Calculated properties

- Pt4Si3Ge [Pm]: DFT-r2SCAN unit-cell parameter a 5.671 angstrom, cell length b 3.623 angstrom, cell parameter along the c axis 6.013 angstrom, mass density 12.60 g/cm3, average nearest-neighbor distance ⟨d_NN⟩ 2.427 angstrom, β angle of the conventional unit cell 90.16 °
- tetragonal CaF2 [P4_2/mnm]: PET-MAD-S 1.6+D3(BJ) (machine-learned potential) ΔH_f -4.2 eV atom⁻¹ [measured: CaF2 (fluorite, Fm-3m): formation enthalpy = -1219.6 kJ/mol (298 K)]
- tetragonal PdMn [P4/mmm]: DFT-PBEsol unit-cell parameter a 2.767 angstrom, cell parameter along the c axis 3.651 angstrom, mass density 9.587 g/cm3, average nearest-neighbor distance ⟨d_NN⟩ 2.676 angstrom [measured: a = 2.877, c = 3.585 Å (diffraction)]
- S [Pm-3m], at 4.5 GPa: DFT-PBEsol (remark: doubtful) ΔH relative to P3221 232.8 meV atom⁻¹
- monoclinic NbBiCa4S8 [C2/m]: DFT-PBE ΔH_f -1.3 eV atom⁻¹
- monoclinic In7As3Sb4 [Cm]: PET-OMAD-S (machine-learned potential) (remark: without LO-TO splitting) maximum zone-center phonon frequency (no LO-TO splitting) 206 cm⁻¹
- W3MoIr2Cu2 [Pm]: SevenNet-l3i5 (machine-learned potential) B_0 269 GPa
- C54 TiSi2 [Fddd], under 4.5 GPa pressure: DFT-PBE near-Fermi-level density of states (DOS, window half-width ≈ 0.2 eV) 0.359 states/eV per atom
- PdCd3 [Pm-3m]: DFT-r2SCAN calculated band gap 0.0 eV
- tetragonal ordered KTa0.5Nb0.5O3 [P4/mmm], -1% (001) biaxial strain: DFT-PBE cell volume per atom 13 Å3/atom
- cubic Ni3Sb [Pm-3m]: PET-OMat-S (machine-learned potential) (remark: without LO-TO splitting) maximum zone-center phonon frequency (no LO-TO splitting) 243 cm⁻¹
- cubic Sr3PCl3 [Pm-3m]: DFT-PBEsol unit-cell parameter a 5.951 angstrom, mass density 3.152 g/cm3, average nearest-neighbor distance ⟨d_NN⟩ 2.976 angstrom
- InSc2AlN4 [P-4m2], +1.5% biaxial strain in the (001) plane: DFT-r2SCAN cell volume per atom 14 Å3/atom
- cubic CdCoFeCr [F-43m]: DFT-r2SCAN near-Fermi-level density of states (DOS, window half-width ≈ 0.2 eV) 0.612 states/eV per atom, mean carrier speed at the Fermi energy 3.025 10⁵ m/s, spin polarisation in the vicinity of the Fermi level -36.26 %, largest local magnetic moment (spin contribution) 2.988 μ_B
- tetragonal ordered LiTa0.5Nb0.5O3 [P4/m], under 3 GPa pressure: HSE06@PBE calculated band gap 3.9 eV
- cubic ordered In0.75Ga0.25Sb [P-43m]: DFT-PBE mass density 5.368 g/cm3, average nearest-neighbor distance ⟨d_NN⟩ 2.780 angstrom, unit-cell parameter a 6.532 angstrom, mean bond length between the Sb site and its 4 nearest neighbours 2.830 angstrom
- trigonal ordered Si0.5Sn0.5 [P3m1]: GW (G0W0 from PBE) (remark: doubtful: the step to a band edge, which was taken from another method's bands, may not hold here) calculated minimum direct band gap 0.803 eV
- cubic TiBaO3, [001] axis strained by +2%, remaining dimensions unchanged: GW (G0W0 from PBE) calculated minimum direct band gap 3.153 eV [measured: unstrained TiBaO3 (Pm-3m): band gap = 3.41 eV (thermal gap from high-temperature equilibrium conductivity (above 600 C), conductivity minimum vs PO2)]
- YSc2N3 [P-3m1]: DFT-PBE cell volume per atom 12 Å3/atom
- cubic TaC [Fm-3m], in the unit cell of VC: DFT-PBE near-Fermi-level density of states (DOS, window half-width ≈ 0.2 eV) 0.254 states/eV per atom, mean carrier speed at the Fermi energy 10.98 10⁵ m/s, VRH shear modulus G 370.6 GPa, Young's modulus (Voigt–Reuss–Hill average) 956.2 GPa, elastic constant C11 1687 GPa, elastic constant C12 294.7 GPa [measured: unstrained TaC (B1, Fm-3m): shear modulus = 220 GPa (300 K); unstrained TaC (face-centered cubic, Fm-3m): Young's modulus = 537 GPa]
- rhombohedral ordered ZnSn0.5Si0.5O3 [R3], +1.2% (0001) biaxial strain: DFT-r2SCAN unit-cell parameter a 5.122 angstrom, cell parameter along the c axis 13.60 angstrom, mass density 6.024 g/cm3, average nearest-neighbor distance ⟨d_NN⟩ 1.879 angstrom, shortest Sn–neighbor distance in the first coordination shell 2.041 angstrom, longest Sn–neighbour distance in the first coordination sphere 2.098 angstrom
- ZrSn2S5Se [P3m1]: r2SCAN+D3(BJ) mass density 4.473 g/cm3, average nearest-neighbor distance ⟨d_NN⟩ 2.585 angstrom, unit-cell parameter a 3.690 angstrom, cell parameter along the c axis 17.88 angstrom, mean bond length between the Zr site and its 6 nearest neighbours 2.567 angstrom
- tetragonal TiSrO3 [P4mm]: DFT-PBEsol mass density 5.146 g/cm3, average nearest-neighbor distance ⟨d_NN⟩ 2.079 angstrom, unit-cell parameter a 3.894 angstrom, cell parameter along the c axis 3.905 angstrom, mean bond length between the Sr site and its 12 nearest neighbours 2.756 angstrom [measured: TiSrO3 (Pm-3m): density = 5.13 g/cm³ (specific gravity)]
- AsSbSeTe2, atomically thin sheet: DFT-r2SCAN ΔH_f -0.1 eV atom⁻¹